First-principles data

rhombohedral Ti3Mo2N5 (space group R-3m) was studied in PET-OMat-S (machine-learned potential) (remark: without LO-TO splitting), where its highest phonon wavenumber at q = 0 (without LO–TO splitting) equals 551 cm^-1. Within MACE-MPA-0 (machine-learned potential), trigonal ordered HgS0.5Se0.5 (space group P3m1) (ε_biax = +1.2% in the (0001) plane) (remark: without LO-TO splitting) is found to have a highest phonon wavenumber at q = 0 (without LO–TO splitting) of 216 cm^-1. Within PBE, tetragonal ordered NaCl0.75Br0.25 (space group I4/mmm) ((100) plane strained biaxially by +1.5%, remaining dimensions unchanged) (remark: without LO-TO splitting) is found to have a highest phonon wavenumber at q = 0 (without LO–TO splitting) of 182 cm^-1. SnGe (space group F-43m) (at 4 GPa) was studied in LDA (remark: without LO-TO splitting), where its highest phonon wavenumber at q = 0 (without LO–TO splitting) equals 257 cm^-1. Within PBE, orthorhombic MgCdZn2O4 (space group Amm2) (ε_biax = +1.2% in the (001) plane) (remark: without LO-TO splitting) is found to have a highest phonon wavenumber at q = 0 (without LO–TO splitting) of 546 cm^-1. tetragonal MgGa2GeN4 (space group I-4) (ε_biax = +1.5% in the (001) plane) was studied in PBEsol (remark: without LO-TO splitting), where its highest phonon wavenumber at q = 0 (without LO–TO splitting) equals 681 cm^-1. L12 FeAu3 was studied in WC (remark: not the ground state; without LO-TO splitting), where its highest phonon wavenumber at q = 0 (without LO–TO splitting) equals 187 cm^-1. Within MACE-MPA-0 (machine-learned potential), hexagonal BaCaMn2O6 (space group P-6m2) (remark: not the ground state; without LO-TO splitting) is found to have a highest phonon wavenumber at q = 0 (without LO–TO splitting) of 663 cm^-1. Within EAM (force field), tetragonal Zr2PtCu (space group P4/mmm) (remark: without LO-TO splitting) is found to have a highest phonon wavenumber at q = 0 (without LO–TO splitting) of 196 cm^-1. Within GFN1-xTB (tight binding), monoclinic WNbS3Se (space group Cm) (remark: without LO-TO splitting) is found to have a highest phonon wavenumber at q = 0 (without LO–TO splitting) of 398 cm^-1. trigonal CuGaO2 (space group P3m1) was studied in SevenNet-l3i5 (machine-learned potential) (remark: without LO-TO splitting), where its highest phonon wavenumber at q = 0 (without LO–TO splitting) equals 614 cm^-1. Experimentally, CuGaO2 (rhombohedral delafossite, R-3m) has a highest zone-centre phonon of 729 cm⁻¹ (Raman spectroscopy). perite PbBiO2Cl (ε_biax = -3% in the (100) plane) was studied in PBEsol (remark: without LO-TO splitting), where its highest phonon wavenumber at q = 0 (without LO–TO splitting) equals 547 cm^-1. α-quartz GeO2 was studied in PBEsol (remark: without LO-TO splitting), where its highest phonon wavenumber at q = 0 (without LO–TO splitting) equals 902 cm^-1. Experimentally, GeO2 (P3121) has a highest zone-centre phonon of 960 cm⁻¹ (Raman). cubic LaOF (space group F-43m) was studied in PBEsol (remark: without LO-TO splitting), where its highest phonon wavenumber at q = 0 (without LO–TO splitting) equals 359 cm^-1. B1 ScN ((001) plane strained biaxially by +4.5%, remaining dimensions unchanged) was studied in PBE (remark: without LO-TO splitting), where its highest phonon wavenumber at q = 0 (without LO–TO splitting) equals 284 cm^-1. In experiments on ScN (Fm-3m), the highest zone-centre phonon is 340.7 cm⁻¹ (film, spectroscopic ellipsometry). monoclinic ZrNb3 (space group P2/m) was studied in MACE-MPA-0 (machine-learned potential) (remark: without LO-TO splitting), where its highest phonon wavenumber at q = 0 (without LO–TO splitting) equals 156 cm^-1. cubic ordered AlP0.5As0.5 (space group F-43m) was studied in MACE-MPA-0 (machine-learned potential) (remark: without LO-TO splitting), where its highest phonon wavenumber at q = 0 (without LO–TO splitting) equals 393 cm^-1. Within MACE-MPA-0 (machine-learned potential), orthorhombic CdZnMn4O8 (space group F222) (remark: doubtful; without LO-TO splitting) is found to have a highest phonon wavenumber at q = 0 (without LO–TO splitting) of 634 cm^-1. Within PBE, alpha-CuInSe2 (pressure: 2 GPa) (remark: without LO-TO splitting) is found to have a highest phonon wavenumber at q = 0 (without LO–TO splitting) of 209 cm^-1. In the lab, CuInSe2 (I-42d) at ambient pressure shows a highest zone-centre phonon of 212 cm⁻¹ (unpolarised far-infrared reflectivity). Within r²SCAN, Sr2PdO3 (space group Immm) (-0.75% biaxial strain in the (100) plane) (remark: without LO-TO splitting) is found to have a highest phonon wavenumber at q = 0 (without LO–TO splitting) of 660 cm^-1. Within PBEsol, tetragonal Ga2AlSbAs2 (space group I-4m2) (remark: without LO-TO splitting) is found to have a highest phonon wavenumber at q = 0 (without LO–TO splitting) of 354 cm^-1. Within PET-OMat-S+D3(BJ) (machine-learned potential), monoclinic ordered Ta0.5Nb0.5P (space group Pc) (ε_biax = -1% in the (001) plane) (remark: without LO-TO splitting) is found to have a highest phonon wavenumber at q = 0 (without LO–TO splitting) of 427 cm^-1. Within PBEsol, trigonal ScGa3Al2N6 (space group P3m1) (remark: without LO-TO splitting) is found to have a highest phonon wavenumber at q = 0 (without LO–TO splitting) of 781 cm^-1. Within MACE-MPA-0 (machine-learned potential), monoclinic ScInAl2N4 (space group Pm) (remark: without LO-TO splitting) is found to have a highest phonon wavenumber at q = 0 (without LO–TO splitting) of 670 cm^-1.